First-principles data

LiGa2 in F-43m was studied in DFT-r2SCAN, where its enthalpy of formation equals -0.23 eV atom⁻¹.

Ga2IBr in #2 was studied in r²SCAN+D4, where its enthalpy of formation equals -0.51 eV atom⁻¹.

HgIn2Se4 in P21/m was studied in HSE06+D3, where its enthalpy of formation equals -0.53 eV atom⁻¹.

Within DFT-r2SCAN, LiYPtGe in #216 is found to have an enthalpy of formation of -0.78 eV atom⁻¹.

Pd4HgIn3 in #229 was studied in DFT-PBEsol, where its enthalpy of formation equals -0.46 eV atom⁻¹.

Within HSE06+D3, MgCdS2 in P-4m2 is found to have an enthalpy of formation of -1.17 eV atom⁻¹.

Within r²SCAN+rVV10, Li5BaAu in #123 is found to have an enthalpy of formation of -0.15 eV atom⁻¹.

RaHBr in P-6m2 was studied in DFT-r2SCAN, where its enthalpy of formation equals -1.51 eV atom⁻¹.

Within DFT-r2SCAN, WP2 in C2/m is found to have an enthalpy of formation of -0.39 eV atom⁻¹.

SrIn6Al in Fm-3m was studied in DFT-PBEsol, where its enthalpy of formation equals -0.08 eV atom⁻¹.

Within DFT-r2SCAN, Ti6NbC in #164 is found to have an enthalpy of formation of -0.18 eV atom⁻¹.

InSbS2 in #7 was studied in DFT-r2SCAN, where its enthalpy of formation equals -0.31 eV atom⁻¹.

Within DFT-r2SCAN, Ta2Nb3 in #139 is found to have an enthalpy of formation of 0.00 eV atom⁻¹.

Within r²SCAN+rVV10, In3Sb2Te3 in #166 is found to have an enthalpy of formation of -0.13 eV atom⁻¹.

Within DFT-r2SCAN, Y3MgN in Pm-3m is found to have an enthalpy of formation of -0.82 eV atom⁻¹.

Within DFT-r2SCAN, Y3P2Se in #71 is found to have an enthalpy of formation of -2.01 eV atom⁻¹.

Within DFT-r2SCAN, ZnP4 in P41212 is found to have an enthalpy of formation of -0.15 eV atom⁻¹.

Y3ZnCl3 in #221 was studied in DFT-PBEsol, where its enthalpy of formation equals -1.49 eV atom⁻¹.

AgBiP2Se6 in #146 was studied in DFT-HSE06, where its enthalpy of formation equals -0.25 eV atom⁻¹.

ZnFe7O8 in #2 was studied in r²SCAN+U, where its enthalpy of formation equals -1.45 eV atom⁻¹.

Within r²SCAN+rVV10, cubic CdO2 in Pa-3 is found to have an enthalpy of formation of -0.72 eV atom⁻¹.

Within DFT-r2SCAN, Ca5Si2N6 in #12 is found to have an enthalpy of formation of -1.33 eV atom⁻¹.

Experiment gives PtCu3 (Pm-3m) a formation enthalpy of -43.19 kJ/mol (powder, direct synthesis calorimetry). Within r²SCAN+rVV10, PtCu3 in #221 is found to have an enthalpy of formation of -0.15 eV atom⁻¹.

Within DFT-r2SCAN, Na4Mg2Bi2Sb3 in P4/nmm is found to have an enthalpy of formation of -0.45 eV atom⁻¹.